formula & symmetry & case & method & remark & calculated band gap [eV] & lab value \\
\hline
GaMgSc (1 1 0) & F-43m & 6.8 Å slab & TM & - & 0.00 & - \\
RaPbTeO6 & P312 & (11-20) surface, 11.0 Å film & DFT (PBEsol) & doubtful: the cell isn't fully relaxed & 1.45 & - \\
Be₂HgS₄Zn & Pm & - & GW (G0W0 from PBE) & - & 2.73 & - \\
C₂N₂NbZr₃ (11-20) & P-6m2 & 6.3 Å slab & HISS & - & 0.00 & - \\
BeS₂Zn & Pmn2₁ & - & rev-vdW-DF2+U & - & 2.97 & - \\
GeBi2S2Te2 & R3m & sheet, 2 layers & r²SCAN+rVV10 & - & 0.00 & - \\
Y3Co & Pnma & (100) surface, 10.3 Å film & HSE06 hybrid DFT & - & 0.00 & bulk Y3Co (Pnma): band gap = 0 eV (a metal, no gap) \\
Sr2YTaO6 & P21/c & (010) surface, 11.7 Å film & HSE06 hybrid DFT & - & 4.86 & bulk Sr2YTaO6 (P21/c): band gap = 4.7 eV (powder, diffuse reflectance) \\
face-centered cubic gold (10-10) & - & 11.1 Å slab & HSE06 hybrid DFT & - & 0.00 & bulk Au (Fm-3m): band gap = 0 eV (a metal, no gap) \\
Ag₄AuIn (1 0 0) & C2/m & 8.7 Å slab & HSE06 hybrid DFT & - & 0.00 & - \\
BeTe₃Zn₂ (1 0 0) & Imm2 & 8.4 Å slab & HSE12 & - & 3.09 & - \\
RaBe2P2 & I4/mmm & - & HISS & - & 1.21 & - \\
L12 FePd₃ (3 1 1) & Pm-3m & 4.6 Å slab & HSE03 & - & 0.00 & bulk FePd3 (Pm-3m): band gap = 0 eV (a metal, no gap) \\
FeMn₄Ni₅ (1 0 0) & C2/m & 11.5 Å slab & HSE06 hybrid DFT & - & 0.00 & - \\
KSe₂Tl (1 0 1) & I4/mcm & 13.2 Å slab & TASK & - & 1.82 & - \\
CCo₄Fe₂Ge₂ (1 0 1) & I4/mmm & 16.5 Å slab & DFT (PBEsol) & - & 0.00 & - \\